Simulation summary

Bi2Mg2Sr(11-20) surface (P-3m1), thickness t = 9.7 Å by DFT-PBE → surface energy σ 0.48 J m⁻²
pyrite-type germanium dioxide(001) surface, thickness t = 4.8 Å by PBEsol+D3 → calculated band gap E_g 1.17 eV; vs measured: bulk GeO2 (rutile, P42/mnm): band gap 4.68 eV (10 K, optical absorption)
Cu8Ag4Ni3Co (P3m1) by DFT (LDA) → total magnetic moment per atom 0.17 μB/atom
ilmenite-type nickel titanate by CHGNet 0.3.0 (machine-learned potential) → compression modulus 147 GPa
GeSi5 (I-4m2), neutral Si-on-Ge antisite, 30-atom cell by HSE06@PBE → calculated width of the largest electronic gap close to E_F 1.131 eV, calculated gap between the highest occupied and lowest unoccupied levels 1.131 eV
ReMoS2Se2 (C2/m) by PBE+D3(BJ) → length of lattice vector a 25.44 Å, lattice parameter b 3.171 Å, c-axis length 5.523 Å, cell angle beta (conventional cell) 102.4 °
CoRh(10-11) surface (R-3m), thickness t = 4.5 Å by DFT-PBE → work function φ 4.58 eV
SiGe5N8 (R-3m) by PBE+D3(BJ) → reciprocal of the direction-averaged inverse hole effective mass 0.763 m₀
boron thiophosphate(100) surface (I-4), thickness t = 13.2 Å by DFT (r2SCAN) → IP 5.79 eV
GaAl2P2As(010) surface (Imm2), thickness t = 5.9 Å by RPBE+D3 → EA 4.83 eV
eta-Sn4Au(001) surface (Ccce), thickness t = 10.0 Å by rev-vdW-DF2 (remark: doubtful) → electronic DOS in a window of about ±0.2 eV centered on the Fermi energy 0.469 states/eV per atom
Ti2ZrHf2N5 (I4/mmm) by PET-MAD-S 1.6 (machine-learned potential) → compression modulus 228 GPa
Mg2Li3 (C2/m) by DFT-PBE (remark: without LO-TO splitting) → highest optical phonon frequency at Γ 330 cm-1
Mg2Cd4S3Se3 (P-3m1), substitutional As on the S site (As_S) (next to 6 Mg), site fraction 1/9 by vdW-DF-C09 (remark: doubtful) → electronic DOS in a window of about ±0.4 eV centered on the Fermi energy 0.180 states/eV per atom
fcc copper(001) surface, thickness t = 10.9 Å by PBEsol+D3(BJ) → electronic DOS in a window of about ±0.2 eV centered on the Fermi energy 0.279 states/eV per atom
WSTe, substitutional Sb on the Te site (Sb_Te) in a sheet, 14.3% Sb doping by DFT-PBE (remark: doubtful) → work function φ 5.49 eV
InGaAsSb (Pmm2), Al substituting for Ga, 1 in 8 by DFT-PBEsol → length of lattice vector a 4.283 Å, lattice parameter b 4.325 Å, c-axis length 6.134 Å, average bond length at the dopant site (4 nearest neighbors) 2.586 Å, relative variation of the volume per atom 0.221 %
Cd3SSeTe (Imm2), (010) surface, 6.6 Å film by PET-OMAD-S (machine-learned potential) → surface energy σ 0.33 J m⁻²
ordered In0.5Ga0.5Te (R-3m), substitutional Pb on the In site (Pb_In), site fraction 1/13 by DFT-PBEsol → substitutional energy 0.08 eV
Ga6PAs5 (Cm) by DFT-PBE → cell volume per atom 23.2 A^3/atom
PtTiS2Se2 (P-3m1), substitutional Sc on the Ti site (Sc_Ti), site fraction 1/4 by rev-vdW-DF2 → electronic DOS in a window of about ±0.4 eV centered on the Fermi energy 0.250 states/eV per atom
ordered PtGe0.5Si0.5(100) surface (Pmn2_1), thickness t = 7.3 Å by DFT-PBE → surface energy σ 1.24 J m⁻²
HfTeSe (P3m1), S substituting for Se, 1 in 9 by LAK (remark: doubtful: it includes the strain energy of another functional's geometry) → substitutional energy -0.55 eV
In3PAsSb (P3m1) by SevenNet-0 (machine-learned potential) → compression modulus 39 GPa
GeSSe, sheet by DFT-PBE → calculated gap between the highest occupied and lowest unoccupied levels 0.076 eV
AlScYN3 (P3m1), substitutional O on the N site (O_N) (next to 3 Sc and 3 Y), site fraction 1/12 by PW91 (remark: doubtful: it includes the strain energy of another functional's geometry) → substitutional energy -2.90 eV
Hf2SnSiO8 (Pm) by DFT-PBEsol → average ε_∞ 4.463, isotropically averaged refractive index n(λ → ∞) 2.113
tetragonal tungsten disilicide(001) surface, thickness t = 15.7 Å by DFT-PBEsol → work function φ 4.52 eV; vs measured: WSi2 (I4/mmm): work function 4.7 eV (300 K)
wurtzite aluminum phosphide (P6_3mc), neutral interstitial Al (Al_i), simulation box of 36 atoms by DFT (LDA) → calculated width of the largest electronic gap close to E_F 0.709 eV, calculated gap between the highest occupied and lowest unoccupied levels 0.000 eV; vs measured: undoped AlP (F-43m): band gap 2.45 eV (300 K, indirect)
ordered W0.25Mo0.75N (P-3m1) by DFT-PBE (remark: doubtful: it includes the strain energy of another functional's geometry) → formation enthalpy -0.33 eV atom⁻¹
α-tin monosulfide(110) surface, thickness t = 9.5 Å by HSEsol → calculated band gap E_g 1.38 eV; vs measured: bulk SnS (orthorhombic (GeS-type, Pnma)): band gap 1.16 eV (single crystal, 20 K, x-polarised optical absorption)
3R-silver indium oxide(10-10) surface, thickness t = 4.8 Å by PW91 (remark: doubtful: it includes the strain energy of another functional's geometry) → surface energy σ 1.39 J m⁻²